Calculated properties

Compound & Space group & System & Method & Remark & Result & experiment \\
\hline
AlGa$_2$BP$_4$ & I$\bar{4}$2m, No. 121 & - & r²SCAN+D3(BJ) & - & mean atomic volume 17.6 Å^3/atom & - \\
C$_6$N$_4$ & P2$_1$/c, No. 14 & P = 1 GPa & r²SCAN+D3(BJ) & - & length of lattice vector a 6.711 Å; lattice parameter b 5.860 Å; unit-cell edge length c 9.199 Å; density 1.524 g/cm^3; mean nearest-neighbour (NN) spacing 1.195 Å; shortest C–neighbor distance in the first coordination shell 1.152 Å & C6N4 (P21/c): b = 6.214 Å (295 K, diffraction, on the paper's own axes) \\
wurtzite CdTe & - & - & sX-LDA & - & calculated minimum direct band gap 1.361 eV & CdTe (P63mc): band gap 1.47 eV (film, UV-Vis absorption) \\
AuLiCuPSe4 & I-4 & +1.5% uniaxial strain along [001] & PBEsol & - & E$_{strain}$ 0.418 meV per atom; uniaxial stress σ (positive in tension) 0.422 GPa & - \\
ordered InSn$_{0.5}$Ge$_{0.5}$Te$_3$ & P31m, No. 157 & - & r²SCAN+D3(BJ) & - & ΔH$_f$ -0.26 eV atom⁻¹ & - \\
Ba3SrHf2Se4S4 & P1 & - & r2SCAN & - & density 4.788 g/cm^3; mean nearest-neighbour (NN) spacing 2.610 Å; length of lattice vector a 6.853 Å; lattice parameter b 6.902 Å; unit-cell edge length c 10.16 Å; mean nearest-neighbour distance of S 2.374 Å & - \\
ordered Sr$_{0.5}$Ca$_{0.5}$O & I4$_1$/amd, No. 141 & - & vdW-DF-C09 & - & incompressibility 110 GPa & - \\
TaTi$_3$N & Pm$\bar{3}$m, No. 221 & - & r2SCAN & without LO-TO splitting & top zone-centre optical mode 578 cm^-1 & - \\
Pt2Rh & I4/mmm & - & r²SCAN+rVV10 & - & D(E) averaged from about 0.2 eV below to about 0.2 eV above E$_F$ 1.836 states/eV per atom; mean Fermi velocity ⟨v$_F$⟩ 3.740 10⁵ m/s & - \\
Sn$_3$SSe$_2$Te$_3$ & P3m1, No. 156 & cell parameters taken from Pt$_3$SSe$_2$Te$_3$ & HSE06 & doubtful & D(E) averaged from about 0.2 eV below to about 0.2 eV above E$_F$ 0.314 states/eV per atom & - \\
SnPb$_2$S$_2$Se & P3m1, No. 156 & - & PBEsol & without LO-TO splitting & top zone-centre optical mode 229 cm^-1 & - \\
AuAsO$_2$ & P2$_1$/m, No. 11 & under biaxial strain of +1.6% in the (001) plane & DD-RSH-CAM & - & calculated minimum direct band gap 3.281 eV & - \\